In the lab, BaTiS3 (P63/mmc) shows a volume of 22.92 Å³/atom (diffraction). Within r²SCAN+rVV10, barium titanium sulfide (P6_3mc, #186) is found to have a volume of 22.9 Å³ per atom.

Ca2UMoO6 (calcium uranium molybdenum oxide) (P2_1/c, #14) was studied in r²SCAN+U, where its density equals 6.34 g/cm³ and its energy above competing phases equals -27 meV/atom.

rhenium(III) oxide (R-3c, #167) was studied in DFT (PBE), where its bulk modulus equals 301 GPa.

Within DFT (PBE), Cs3CoBr5 (cesium cobalt bromide) (I4/mcm, #140) is found to have a largest atomic moment of 2.36 μB, a magnetisation of 0.00 T and a lead of parallel spins over the best other order of 0.0 meV per magnetic atom.